Computed values

When triclinic Ag7CoSb8S8 (P1, No. 1) is calculated with r2SCAN+rVV10, the largest atomic moment is 1.76 μB, the magnetisation is 0.00 T and the lead of parallel spins over the best other order is -6 meV per magnetic atom. When xifengite (Fe5Si3) is calculated with r2SCAN, the largest atomic moment is 2.45 μB, the magnetisation is 0.00 T, the size of the spin polarisation at Fermi level is 0.00 % and the lead of parallel spins over the best other order is -11 meV per magnetic atom. In experiments on it, the ordered moment is 1.55 μB (Mn5Si3 type, for Fe, other of two inequivalent Fe sites) and the saturation magnetisation is 0.75 T. When cubic Ca3Cu2Ge3O12 (Ia-3d, No. 230) is calculated with r2SCAN+rVV10, the largest atomic moment is 1.06 μB, the magnetisation is 0.00 T and the lead of parallel spins over the best other order is -13 meV per magnetic atom. We ran r2SCAN+U+rVV10 on trigonal MnGe2I6 (P-31m, No. 162) and found that its largest atomic moment is 4.62 μB, its magnetisation is 0.00 T and its lead of parallel spins over the best other order is -1 meV per magnetic atom. When cubic Co2MnIn (Fm-3m, No. 225) is calculated with r2SCAN (remark: the magnetic order is undecided), the largest atomic moment is 3.64 μB, the magnetisation is 0.00 T, the size of the spin polarisation at Fermi level is 0.00 % and the lead of parallel spins over the best other order is -2 meV per magnetic atom. We ran r2SCAN+U on Ruddlesden-Popper Sr3Fe2O6 (I4/mmm) and found that its largest atomic moment is 3.73 μB, its magnetisation is 0.00 T and its lead of parallel spins over the best other order is -203 meV per magnetic atom. We ran r2SCAN on MgNi7S16 (R-3) and found that its largest atomic moment is 1.34 μB, its magnetisation is 0.06 T and its lead of parallel spins over the best other order is -86 meV per magnetic atom. When tetragonal Cu4Hg8Ga3IrS16 (I-4, No. 82) is calculated with r2SCAN, the largest atomic moment is 0.38 μB, the magnetisation is 0.00 T and the lead of parallel spins over the best other order is -7 meV per magnetic atom. When cubic CaCu3Ru4O12 (Im-3, No. 204) is calculated with r2SCAN, the largest atomic moment is 0.94 μB, the magnetisation is 0.29 T and the size of the spin polarisation at Fermi level is 100 %. We ran r2SCAN on wolframite NiWO4 and found that its largest atomic moment is 1.63 μB, its magnetisation is 0.00 T and its lead of parallel spins over the best other order is -16 meV per magnetic atom. In experiments on it, the ordered moment is 2.25 μB (for Ni, by neutron diffraction, on a single crystal). When monoclinic In7CrV8O32 (C2/m, No. 12) is calculated with HSE06 (remark: the magnetic order is undecided), the largest atomic moment is 2.45 μB and the magnetisation is 0.05 T. We ran r2SCAN on V6FeNi (Pm-3) and found that its largest atomic moment is 1.48 μB, its magnetisation is 0.00 T, its size of the spin polarisation at Fermi level is 0.00 % and its lead of parallel spins over the best other order is -9 meV per magnetic atom.